[r2SCAN meta-GGA] NiIr₇ (Fm3̄m): volume = 13.9 Å³/atom
[r2SCAN meta-GGA] Mg₂Rh₂P (P4/mbm): volume = 15.7 Å³/atom
[HISS] Fr₂PbCl₄ (I4/mmm): volume = 40.4 Å³/atom
[r2SCAN meta-GGA] Rh₇Co (Fm3̄m) (remark: not the ground state): volume = 13.5 Å³/atom
[SevenNet-l3i5 (machine-learned potential)] CdAl2O4 (P-42m): volume = 13.6 Å³/atom
[DFT (PBEsol)] AuGeAs2 (C2/m), at 10 GPa: volume = 17.7 Å³/atom
[PET-OMat-S (machine-learned potential)] BeAg₂SnS₄ (I4̄2m): volume = 21.5 Å³/atom
[SCAN+rVV10] Sr3Ga2Se6 (I4/mmm): volume = 27.3 Å³/atom
[HSE06 hybrid DFT] IrPdCuAl (F-43m), +1% uniaxial strain along [110]: volume = 13.4 Å³/atom
[Vashishta (force field)] orthorhombic tridymite (SiO2) (C2221), -3% uniaxial strain along [001]: volume = 14.0 Å³/atom; vs measured: unstrained SiO2 (C2221): volume = 15.08 Å³/atom (diffraction)
[r2SCAN meta-GGA] CuCoO₂ delafossite: volume = 9.8 Å³/atom; vs measured: volume = 10.05 Å³/atom (diffraction)
[r2SCAN meta-GGA] orthorhombic SrCuO₂, biaxially strained by -1% in the (010) plane: volume = 14.1 Å³/atom